Simulation summary

When CuRhPt₂Al₄ in P4mm is calculated with SOGGA11, the volume is 14.1 Å³ per atom. We ran r2SCAN on Zn3Al3SbAs2Se3 in Cm and found that its volume is 23.9 Å³ per atom. We ran PBEsol on CsRb3Sr2Ca2As4 in Fmm2 (at 0.5 GPa) and found that its volume is 35.8 Å³ per atom. When Cs₄AuCuAs₂ in C2/m is calculated with AM05, the volume is 35.5 Å³ per atom. We ran EAM (force field) on NiAgCu3 in Imm2 (+3% biaxial strain in the (001) plane) and found that its volume is 13.4 Å³ per atom. When Be₃MgTe₄ in P-43m is calculated with GFN1-xTB (tight binding), the volume is 22.6 Å³ per atom. We ran PBEsol on Ti5Pt in Cmmm and found that its volume is 15.9 Å³ per atom. We ran PBEsol on ordered TaMo₁.₅W₀.₅ in Cmmm and found that its volume is 16.0 Å³ per atom. When La₃YIn₂Se₃S₃ in Cm is calculated with PBEsol, the volume is 26.3 Å³ per atom. When LaAlPAs in R3m is calculated with rev-vdW-DF2, the volume is 29.4 Å³ per atom. We ran HSE12 on RuCu7 in P4/mmm and found that its volume is 12.2 Å³ per atom. We ran r2SCAN+D3(BJ) on Te₄O₄Se₃S in Cm and found that its volume is 20.2 Å³ per atom. When ordered Si₀.₅Ge₀.₂₅Sn₀.₂₅ in R-3m is calculated with HSE06, the volume is 24.2 Å³ per atom. When Li2ThBr6 in P-31m is calculated with r2SCAN+D3(BJ), the volume is 29.4 Å³ per atom. We ran PBEsol on Cd₃Hg₂ZnS₆ in P3m1 and found that its volume is 24.0 Å³ per atom. When ordered Cd₀.₇₅Zn₀.₂₅Se₀.₇₅Te₀.₂₅ in Pm (-2.4% biaxial strain in the (010) plane) is calculated with PBEsol, the volume is 27.4 Å³ per atom. We ran PBEsol on MoNi₅ in P-62m and found that its volume is 11.1 Å³ per atom. We ran HSE06 on InGa2AsSb2 in P3m1 and found that its volume is 29.0 Å³ per atom. We ran PET-OMAD-S (machine-learned potential) on Ru₄Hf₃Si in Im-3m and found that its volume is 15.4 Å³ per atom. When La₃Tl₂ in Immm is calculated with PET-OMAD-S (machine-learned potential), the volume is 31.1 Å³ per atom. We ran LDA on Ti3ZnN in Pm-3m and found that its volume is 13.0 Å³ per atom. When HfZr2N in C2 is calculated with HSE06, the volume is 17.9 Å³ per atom. As measured, unstrained GeTe (Fm-3m) has a volume of 27.16 Å³/atom (diffraction). We ran WC on rhombohedral GeTe (-1% uniaxial strain along [1-100]) and found that its volume is 26.1 Å³ per atom. When Ga₂AlN₃ in P3m1 (at 20 GPa) is calculated with PBEsol, the volume is 10.2 Å³ per atom.